DFT results

Crystal, Space group, expt., Method, Atomic volume [Å3/atom]
V8O, P42/mnm, -, r2SCAN+D3(BJ), 12.2
CdZn3S4, R3m, -, DFT-HSE06, 21.3
Na5HCl4, C2/m, -, DFT-r2SCAN, 20.6
ZnHfN2, Fdd2, -, DFT-r2SCAN, 13.4
Na2AgCl3, Immm, -, DFT-PBEsol, 21.2
Ta3Sn, Pm-3n, volume 18.36 Å³/atom (diffraction), PET-MAD-S 1.6 (machine-learned potential), 18.4
Ba2CrF6, Cmce, -, PET-OMat-S (machine-learned potential), 16.6
Ca2PdPtAu2Al4, Amm2, -, DFT-PBEsol, 19.3
GaAlSSe2, Cc, -, PET-OMAD-S (machine-learned potential), 23.5
SrCaRuCuZn6, Cm, -, DFT-PBEsol, 19.7
CsTlCu2Cl4, I222, -, MACE-MPA-0+D3(BJ) (machine-learned potential), 30.5
Ta5Rh, Cmmm, -, PET-MAD-S 1.6 (machine-learned potential), 17.1